Relaxed structures from a DFT study of Se on O's site in PbTiO3 (P4mm)

They can include metastable forms and reference structures, such as a clean host or a free molecule. Learned potentials proposed many of the starting structures, and made any amorphous part.

A periodic cell (35 O, 12 Pb, 1 Se and 12 Ti atoms, charge +3, atomic moments summing to 0.8 μB), relaxed in DD-RSH-CAM with forces of up to 0.21 eV/Å left:
60
Lattice="7.6846 -3.8423 4.4826 3.8423 7.6846 -4.4826 -3.8423 7.6846 4.4826" pbc="T T T"
O 3.833 5.733 -2.867
Ti 5.757 5.802 -2.474
O 5.764 5.806 -0.746
O 2.016 5.817 -0.609
O 1.972 9.542 -0.622
O 2.08 1.981 -0.548
Pb 3.923 4.049 -0.017
Pb 7.604 3.793 0.139
Pb 0.021 7.717 0.148
Pb 0.022 11.49 0.12
Pb 3.817 11.542 0.147
Pb 3.789 7.668 0.152
Pb 7.73 7.457 0.281
Ti 1.685 1.904 1.292
O 1.876 0.007 1.444
O -0.09 1.923 1.481
O 1.912 3.852 1.467
O -0.021 5.766 1.643
O 3.863 5.782 1.628
O 1.948 11.523 1.63
O 5.689 0.049 1.723
O 5.678 3.806 1.719
O 9.608 3.821 1.673
O 1.932 7.685 1.664
O 0.003 9.63 1.679
O 3.892 9.59 1.696
O 7.658 1.909 1.807
O 7.636 5.689 1.789
O 5.802 7.677 1.79
Ti 1.904 5.714 2.047
Ti 9.613 1.929 2.141
Ti 9.574 5.709 2.144
Ti 1.963 9.608 2.137
O 3.659 1.904 2.151
Ti 5.795 1.94 2.246
Ti 5.708 5.761 2.234
Ti 5.758 9.582 2.28
Se 2.565 1.942 3.529
O 1.882 5.708 3.782
O 5.597 -1.903 3.927
O -1.795 5.725 3.904
O 1.952 9.622 3.856
O 5.785 1.932 3.973
O 5.66 5.75 3.962
O 5.683 9.599 4.017
Pb 0.115 7.488 4.447
Pb 7.52 0.202 4.496
Pb 7.492 11.335 4.453
Pb 3.801 7.723 4.672
Pb 3.933 4.053 4.812
O 0.023 5.768 6.076
O 5.733 -0.022 6.199
O 5.761 7.68 6.215
O 1.93 3.844 6.3
O 5.767 3.896 6.254
O 3.834 5.821 6.29
O 3.837 1.951 6.4
Ti 5.821 5.821 6.637
Ti 5.73 1.918 6.661
Ti 1.872 5.769 6.69

A periodic cell (35 O, 12 Pb, 1 Se and 12 Ti atoms, charge +2), relaxed in DD-RSH-CAM with forces of up to 0.12 eV/Å left:
60
Lattice="7.6846 -3.8423 4.4826 3.8423 7.6846 -4.4826 -3.8423 7.6846 4.4826" pbc="T T T"
O 3.838 5.757 -2.929
Ti 5.739 5.852 -2.424
O 5.601 5.979 -0.702
O 2.235 6.104 -0.684
O 2.151 9.386 -0.668
O 1.92 1.931 -0.551
Se 5.484 9.32 -0.578
Pb 3.976 4.006 0.004
Pb -0.007 7.708 0.133
Pb 7.674 3.83 0.151
Pb 7.728 7.596 0.179
Pb -0.011 11.526 0.16
Pb 3.762 11.577 0.193
Pb 3.715 7.633 0.354
O 1.889 -0.01 1.42
O -0.026 1.933 1.421
Ti 1.936 1.913 1.421
O 1.943 3.861 1.516
O 9.627 3.855 1.533
O 3.817 1.89 1.56
O 3.853 5.827 1.591
O 5.779 -0.004 1.663
O 7.703 1.967 1.727
O 5.717 3.878 1.66
O 0 5.782 1.667
O 1.973 7.676 1.652
O -0.01 9.549 1.721
O 7.696 5.737 1.795
O 1.885 11.533 1.774
O 5.73 7.646 1.911
O 3.802 9.565 1.873
Ti 5.724 1.932 2.084
Ti 9.657 2.001 2.073
Ti 1.871 5.679 2.104
Ti 9.682 5.726 2.095
Ti 5.811 5.761 2.247
Ti 1.92 9.651 2.233
Ti 5.749 9.581 2.267
O 5.674 1.915 3.812
O 1.915 5.647 3.823
O 5.747 -1.826 3.887
O -1.886 5.724 3.901
O 5.722 5.668 3.977
O 1.909 9.604 3.953
O 5.762 9.59 4.008
Pb 7.602 11.46 4.413
Pb 7.517 0.076 4.511
Pb 0.132 7.579 4.521
Pb 3.861 3.851 4.724
Pb 3.873 7.701 4.659
O 5.816 -0.001 6.202
O 5.743 3.839 6.196
O 3.861 5.744 6.197
O -0.004 5.819 6.206
O 5.779 7.682 6.248
O 3.831 1.884 6.293
O 1.898 3.836 6.32
Ti 5.774 5.773 6.635
Ti 5.741 1.903 6.667
Ti 1.903 5.761 6.652

A periodic cell (35 O, 12 Pb, 1 Se and 12 Ti atoms, charge +1, atomic moments summing to 0.8 μB), relaxed in DD-RSH-CAM:
60
Lattice="7.6846 -3.8423 4.4826 3.8423 7.6846 -4.4826 -3.8423 7.6846 4.4826" pbc="T T T"
O 3.837 5.757 -2.828
Ti 5.758 5.818 -2.426
O 5.793 5.881 -0.701
O 2.043 9.621 -0.675
O 1.917 5.817 -0.643
O 1.919 1.938 -0.546
Pb 3.958 3.976 0.037
Pb 7.661 3.855 0.139
Pb 3.752 7.632 0.164
Pb 7.695 7.623 0.235
Pb 0.003 7.689 0.181
Pb 0.002 11.488 0.163
Pb 3.798 11.54 0.236
Ti 1.917 1.931 1.425
O 1.928 -0.007 1.483
O -0.026 1.926 1.458
O 3.847 1.945 1.454
O 1.916 3.856 1.461
O 5.74 -0.014 1.639
O -0.026 5.739 1.642
O 7.662 1.906 1.701
O 9.604 3.844 1.666
O 5.769 3.876 1.65
O 3.845 5.718 1.741
O 7.687 5.775 1.717
O -0.004 9.608 1.72
O 1.94 11.519 1.7
O 1.877 7.662 1.76
O 5.762 7.658 1.845
O 3.828 9.575 1.803
Ti 5.709 1.935 2.056
Ti 9.58 1.927 2.117
Ti 1.912 5.704 2.104
Ti 9.648 5.759 2.086
Ti 5.76 5.775 2.233
Ti 1.944 9.591 2.2
Ti 5.754 9.588 2.26
O 5.636 1.928 3.784
O 1.882 5.625 3.826
O 5.648 -1.818 3.901
Se 1.923 1.921 3.885
O -1.824 5.664 3.927
O 1.961 9.629 3.918
O 5.778 5.72 3.964
O 5.745 9.584 4.001
Pb 7.557 0.134 4.483
Pb 0.134 7.572 4.494
Pb 7.565 11.417 4.522
Pb 3.858 7.696 4.648
Pb 3.91 3.895 4.671
O 5.761 0.019 6.118
O 0.018 5.76 6.105
O 5.76 7.665 6.204
O 3.85 1.917 6.346
O 5.792 3.847 6.255
O 3.853 5.79 6.266
O 1.911 3.848 6.353
Ti 5.754 1.907 6.687
Ti 1.912 5.759 6.665
Ti 5.767 5.768 6.651

A periodic cell (35 O, 12 Pb, 1 Se and 12 Ti atoms), relaxed in DD-RSH-CAM:
60
Lattice="7.6846 -3.8423 4.4826 3.8423 7.6846 -4.4826 -3.8423 7.6846 4.4826" pbc="T T T"
O 3.824 5.767 -2.814
Ti 5.763 5.805 -2.405
O 5.768 5.908 -0.679
O 2.013 9.581 -0.652
O 1.91 5.822 -0.635
O 1.915 1.932 -0.544
Pb 3.942 3.959 0.045
Pb 7.68 3.848 0.144
Pb 7.71 7.624 0.128
Pb 3.79 7.651 0.148
Pb 3.783 11.555 0.145
Pb 0.006 7.696 0.191
Pb -0.008 11.499 0.182
O 3.855 1.942 1.444
O 1.912 3.868 1.441
O 1.915 -0.008 1.472
O -0.031 1.919 1.46
Ti 1.902 1.92 1.506
O 5.752 -0.011 1.646
O 5.77 3.868 1.641
O 7.67 1.913 1.682
O 9.604 3.835 1.663
O -0.026 5.749 1.663
O 3.849 5.714 1.732
O 7.697 5.736 1.738
O -0.007 9.598 1.727
O 1.882 7.663 1.761
O 5.771 7.653 1.817
O 3.823 9.582 1.789
O 1.904 11.536 1.763
Ti 5.721 1.932 2.05
Ti 9.59 1.932 2.127
Ti 1.922 5.719 2.1
Ti 9.623 5.763 2.104
Ti 5.782 5.78 2.211
Ti 1.95 9.604 2.197
Ti 5.755 9.585 2.216
O 5.643 1.934 3.778
O 1.911 5.627 3.826
O 5.708 -1.883 3.906
Se 1.923 1.931 3.892
O -1.918 5.715 3.929
O 5.801 5.75 3.941
O 1.971 9.609 3.916
O 5.754 9.57 3.958
Pb 7.569 0.118 4.525
Pb 0.116 7.582 4.521
Pb 7.577 11.43 4.514
Pb 3.89 3.88 4.641
Pb 3.864 7.681 4.649
O 5.787 0.009 6.195
O 5.784 3.849 6.246
O 0.009 5.806 6.171
O 5.762 7.668 6.205
O 3.853 1.914 6.304
O 1.914 3.853 6.334
O 3.856 5.792 6.255
Ti 5.731 1.905 6.687
Ti 1.913 5.742 6.667
Ti 5.761 5.756 6.666

A periodic cell (35 O, 12 Pb, 1 Se and 12 Ti atoms, charge +2, atomic moments summing to 1.7 μB), relaxed in DD-RSH-CAM with forces of up to 0.15 eV/Å left:
60
Lattice="7.6846 -3.8423 4.4826 3.8423 7.6846 -4.4826 -3.8423 7.6846 4.4826" pbc="T T T"
O 3.837 5.744 -2.863
Ti 5.747 5.839 -2.432
O 2.02 5.902 -0.652
O 5.74 5.898 -0.708
O 2.066 9.587 -0.652
O 1.912 1.915 -0.567
Pb 3.979 3.992 -0.003
Pb 0.005 7.684 0.144
Pb 7.662 3.845 0.15
Pb 3.747 7.625 0.236
Pb 0.007 11.502 0.158
Pb 7.699 7.599 0.272
Pb 3.784 11.553 0.254
Ti 1.944 1.94 1.366
O 1.922 0 1.483
O -0.013 1.932 1.474
O 3.842 1.933 1.471
O 1.939 3.857 1.461
O 5.748 -0.018 1.646
O -0.016 5.748 1.641
O 7.664 1.917 1.733
O 5.755 3.88 1.654
O 9.603 3.855 1.652
O 3.86 5.767 1.654
O 7.685 5.781 1.749
O 1.918 7.666 1.716
O -0.016 9.579 1.714
O 1.925 11.518 1.691
O 3.834 9.59 1.822
O 5.746 7.661 1.892
Ti 5.71 1.936 2.073
Ti 9.592 1.946 2.105
Ti 1.902 5.692 2.088
Ti 9.671 5.75 2.11
Ti 5.759 5.762 2.246
Ti 1.941 9.602 2.194
Ti 5.744 9.582 2.301
O 5.64 1.923 3.799
O 1.904 5.631 3.81
O 5.664 -1.793 3.899
Se 1.904 1.894 3.864
O -1.811 5.673 3.922
O 1.954 9.621 3.909
O 5.712 5.668 3.977
O 5.727 9.589 4.045
Pb 7.531 0.119 4.483
Pb 0.147 7.574 4.485
Pb 7.566 11.436 4.513
Pb 3.848 7.703 4.646
Pb 3.891 3.882 4.757
O 5.768 0.016 6.122
O 0.015 5.757 6.106
O 5.757 3.833 6.206
O 3.846 5.743 6.21
O 5.747 7.658 6.231
O 3.84 1.906 6.355
O 1.907 3.841 6.353
Ti 5.779 5.777 6.621
Ti 5.76 1.902 6.685
Ti 1.901 5.766 6.664

A periodic cell (36 O, 12 Pb and 12 Ti atoms), relaxed in DD-RSH-CAM:
60
Lattice="7.6846 -3.8423 4.4826 3.8423 7.6846 -4.4826 -3.8423 7.6846 4.4826" pbc="T T T"
Pb 3.839 7.676 -4.333
O 3.836 5.763 -2.788
Ti 5.762 5.754 -2.338
O 1.915 1.887 -0.626
O 5.777 5.726 -0.614
O 1.909 5.767 -0.599
O 1.902 9.59 -0.621
Pb -0.009 3.833 0.135
Pb 3.853 3.831 0.126
Pb 7.688 3.835 0.135
Pb 0 7.698 0.116
Pb 3.846 7.692 0.117
Pb 7.699 7.691 0.133
Pb -0.017 11.529 0.141
Pb 3.843 11.541 0.122
O -0.01 5.756 1.649
O 3.843 5.766 1.63
O 1.918 7.694 1.635
O 1.928 -0.01 1.705
O 5.75 -0.007 1.667
O -0.002 1.907 1.682
O 3.836 1.913 1.673
O 7.676 1.912 1.712
O 1.912 3.833 1.656
O 5.747 3.831 1.671
O 9.601 3.833 1.688
O 7.686 5.75 1.669
O 5.755 7.686 1.653
O -0.012 9.613 1.659
O 3.838 9.606 1.665
O 1.909 11.527 1.655
Ti 1.925 1.915 2.136
Ti 5.757 1.917 2.139
Ti 1.916 5.76 2.088
Ti 5.759 5.767 2.105
Ti 9.6 5.757 2.139
Ti 1.924 9.606 2.115
Ti 5.757 9.606 2.122
Ti 9.597 1.915 2.161
O 5.771 -1.934 3.842
O 1.916 5.756 3.809
O 5.758 5.784 3.823
O 1.945 9.604 3.835
O 5.729 9.599 3.845
O 1.954 1.933 3.856
O 5.726 1.908 3.861
O -1.906 5.785 3.852
Pb 3.844 3.836 4.602
Pb -0.006 7.673 4.614
Pb 3.839 7.684 4.613
O 1.919 3.844 6.131
O -0.003 5.744 6.146
O 3.839 5.755 6.143
O 5.761 -0.01 6.162
O 3.841 1.924 6.164
O 5.76 3.843 6.158
O 5.758 7.686 6.172
Ti 5.765 1.926 6.613
Ti 1.922 5.756 6.607
Ti 5.758 5.756 6.618

A periodic cell (35 O, 12 Pb, 1 Se and 12 Ti atoms, charge +5, atomic moments summing to 0.8 μB), relaxed in r2SCAN with forces of up to 0.12 eV/Å left:
60
Lattice="7.6846 -3.8423 4.4826 3.8423 7.6846 -4.4826 -3.8423 7.6846 4.4826" pbc="T T T"
O 3.793 5.758 -2.67
Ti 5.731 5.748 -2.231
O 1.858 9.619 -0.573
O 5.746 5.793 -0.47
O 1.926 1.86 -0.438
O 1.899 5.805 -0.388
Pb 4.052 3.883 0.021
Pb 7.726 7.641 0.114
Pb 3.94 7.762 0.062
Pb -0.119 11.522 0.143
Pb 7.708 3.823 0.159
Pb 3.36 11.488 0.272
Ti 1.913 1.681 1.381
O 1.961 3.79 1.65
O 0.005 5.696 1.628
O 3.846 5.831 1.558
Ti 1.887 5.938 1.596
O 5.775 7.763 1.641
O 1.938 -0.104 1.669
O 5.778 -0.126 1.671
O 3.782 1.839 1.713
O 5.725 3.828 1.728
O 7.687 5.766 1.673
O 1.88 7.729 1.709
O -0.02 9.602 1.749
O 0.078 1.884 1.813
O 7.69 1.867 1.758
O 9.58 3.804 1.761
O 3.801 9.616 1.775
O 1.794 11.503 1.923
Ti 5.72 1.876 2.079
Ti 9.646 5.743 2.137
Ti 5.772 5.794 2.073
Ti -1.891 9.621 2.224
Ti 5.766 9.627 2.185
Ti 9.577 1.923 2.265
Ti 1.893 9.592 2.296
Se 1.92 3.73 3.407
O 1.95 5.458 3.619
O 5.797 -2.031 3.926
O 5.764 1.839 3.856
O 5.812 5.792 3.864
O -1.927 5.652 3.955
O 5.795 9.62 3.957
O 1.879 9.529 4.054
Pb 7.45 0.075 4.411
Pb 7.667 4.053 4.448
Pb 0.147 7.431 4.533
Pb 7.516 11.309 4.527
Pb 3.885 7.661 4.644
Pb 4.315 3.834 4.714
O 1.948 3.785 6.01
O 5.776 -0.04 6.134
O 3.886 1.937 6.203
O -0.022 5.665 6.239
O 3.917 5.687 6.217
O 5.893 3.83 6.327
O 5.748 7.672 6.308
Ti 1.935 5.648 6.647
Ti 5.789 1.858 6.668

A periodic cell (35 O, 12 Pb, 1 Se and 12 Ti atoms, charge +5, atomic moments summing to 0.8 μB), relaxed in r2SCAN with forces of up to 0.10 eV/Å left:
60
Lattice="7.6846 -3.8423 4.4826 3.8423 7.6846 -4.4826 -3.8423 7.6846 4.4826" pbc="T T T"
O 3.883 5.776 -2.775
Ti 5.797 5.897 -2.384
Ti 1.929 9.542 -2.196
O 1.79 1.982 -0.56
O 2.007 5.836 -0.559
O 5.835 5.806 -0.613
O 1.998 9.519 -0.442
Pb 3.912 4.123 -0.116
Pb 7.76 4.018 -0.025
Pb 0.019 7.709 0.169
Pb 3.787 7.673 0.192
Pb 0.059 11.512 0.187
Pb 3.817 11.518 0.18
Pb 7.601 7.418 0.648
O 3.813 1.908 1.338
Ti 1.668 2.041 1.267
O 5.758 0.014 1.515
Ti 5.958 1.984 1.549
O -0.114 2.014 1.585
O 1.898 3.838 1.61
O 5.745 3.87 1.598
O 9.638 3.866 1.718
O 3.824 5.736 1.725
O -0.089 5.762 1.72
O 1.909 7.677 1.746
O 1.951 11.511 1.744
O 1.921 0.17 1.798
O 7.729 1.931 1.777
O -0.002 9.569 1.785
O 3.866 9.568 1.783
O 7.658 5.657 1.936
O 5.73 7.621 1.973
Ti 1.875 5.713 2.106
Ti 9.66 1.949 2.15
Ti 1.957 9.626 2.198
Ti 5.653 5.665 2.321
Ti 5.729 9.617 2.346
Se 3.643 1.337 3.013
O 5.281 1.859 3.473
O 5.617 -1.743 3.903
O 1.881 5.711 3.873
O 2.025 9.653 4.02
O 5.645 5.628 4.096
O -1.927 5.794 4.053
O 5.75 9.664 4.106
Pb 0.119 7.498 4.302
Pb 7.326 0.185 4.443
Pb 3.935 7.575 4.499
Pb 7.521 11.405 4.478
Pb 3.768 3.936 4.74
O -0.012 5.803 6.083
O 3.809 5.792 6.212
O 5.779 7.678 6.205
O 5.69 0.005 6.306
O 3.767 1.907 6.304
O 5.685 3.831 6.265
O 1.864 3.851 6.35
Ti 1.871 5.843 6.616
Ti 5.747 5.789 6.566
Ti 5.708 1.954 6.773

A periodic cell (35 O, 12 Pb, 1 Se and 12 Ti atoms, charge +3, atomic moments summing to 0.8 μB), relaxed in r2SCAN:
60
Lattice="7.6846 -3.8423 4.4826 3.8423 7.6846 -4.4826 -3.8423 7.6846 4.4826" pbc="T T T"
O 3.895 5.812 -2.782
Ti 5.78 5.75 -2.327
Ti 2.006 9.585 -2.304
O 1.912 1.853 -0.597
O 1.927 5.848 -0.607
O 5.81 5.757 -0.563
O 2.065 9.545 -0.547
Pb 4.042 4.03 -0.026
Pb 7.685 3.86 0.144
Pb -0.025 7.711 0.088
Pb 0.028 11.548 0.124
Pb 3.802 11.569 0.141
Pb 3.639 7.56 0.222
Pb 7.854 7.513 0.267
Ti 1.914 2.178 1.27
O 0.002 1.966 1.493
O 3.832 1.978 1.452
O 1.891 3.953 1.508
O 5.75 0.001 1.633
O 7.679 1.924 1.717
O 5.756 3.877 1.692
O 9.644 3.861 1.675
O -0.037 5.784 1.7
O 0.007 9.601 1.7
O 3.861 9.558 1.733
O 1.945 11.54 1.734
O 3.831 5.749 1.766
O 7.719 5.74 1.819
O 1.876 7.682 1.774
O 5.775 7.658 1.899
O 1.923 0.198 2.112
Ti 5.712 1.95 2.052
Ti 9.602 1.946 2.11
Ti 1.882 5.779 2.176
Ti 1.956 9.62 2.166
Ti 5.775 5.778 2.268
Ti 5.759 9.566 2.269
Se 1.948 1.31 3.54
O 5.668 1.889 3.825
O 5.732 -1.894 3.855
O 1.861 5.733 3.939
O 1.95 9.631 3.927
O 5.756 5.702 4.04
O -1.9 5.824 3.98
O 5.794 9.65 4.037
Pb 7.487 0.233 4.415
Pb 0.177 7.647 4.437
Pb 7.517 11.493 4.463
Pb 3.885 3.855 4.62
Pb 3.859 7.708 4.6
O -0.032 5.818 6.129
O 5.791 0.016 6.238
O 3.814 1.905 6.241
O 1.888 3.811 6.192
O 5.732 3.846 6.165
O 3.845 5.757 6.156
O 5.79 7.687 6.199
Ti 5.779 5.779 6.539
Ti 1.912 5.757 6.569
Ti 5.741 1.954 6.702

A periodic cell (35 O, 12 Pb, 1 Se and 12 Ti atoms, charge +1, atomic moments summing to 0.8 μB), relaxed in r2SCAN with forces of up to 0.15 eV/Å left:
60
Lattice="7.6846 -3.8423 4.4826 3.8423 7.6846 -4.4826 -3.8423 7.6846 4.4826" pbc="T T T"
O 3.834 5.772 -2.844
Ti 5.753 5.818 -2.398
O 1.942 1.929 -0.568
O 1.987 5.88 -0.618
O 5.733 5.894 -0.634
O 2.054 9.565 -0.617
Pb 3.96 3.97 -0.022
Pb 7.671 3.847 0.116
Pb 7.728 7.586 0.126
Pb 0.008 7.686 0.101
Pb 0.01 11.529 0.124
Pb 3.754 11.577 0.117
Pb 3.774 7.639 0.181
Ti 1.92 1.931 1.439
O 1.918 -0.001 1.484
O -0.01 1.932 1.476
O 3.857 1.928 1.477
O 1.92 3.874 1.462
O 9.617 3.848 1.638
O 5.764 -0.007 1.676
O 7.671 1.932 1.709
O 5.739 3.867 1.656
O -0.011 5.771 1.65
O 3.854 5.761 1.666
O 1.918 7.678 1.701
O -0.007 9.588 1.682
O 1.881 11.54 1.749
O 7.689 5.732 1.785
O 3.83 9.599 1.822
O 5.764 7.661 1.868
Ti 5.717 1.936 2.072
Ti 9.601 1.95 2.097
Ti 1.911 5.717 2.079
Ti 9.643 5.758 2.103
Ti 5.772 5.766 2.214
Ti 1.943 9.616 2.177
Ti 5.749 9.586 2.25
O 5.652 1.947 3.84
O 1.932 5.649 3.842
O 5.731 -1.887 3.944
Se 1.918 1.924 3.894
O -1.888 5.73 3.941
O 1.936 9.596 3.936
O 5.704 5.681 3.987
O 5.737 9.594 4.028
Pb 7.559 0.124 4.48
Pb 0.128 7.582 4.485
Pb 7.589 11.443 4.459
Pb 3.844 7.694 4.602
Pb 3.889 3.9 4.677
O 5.8 0.008 6.199
O 5.756 3.848 6.192
O 0.001 5.798 6.197
O 3.847 5.759 6.196
O 5.763 7.676 6.198
O 3.844 1.917 6.329
O 1.916 3.848 6.334
Ti 5.786 5.776 6.603
Ti 5.736 1.914 6.662
Ti 1.904 5.746 6.665
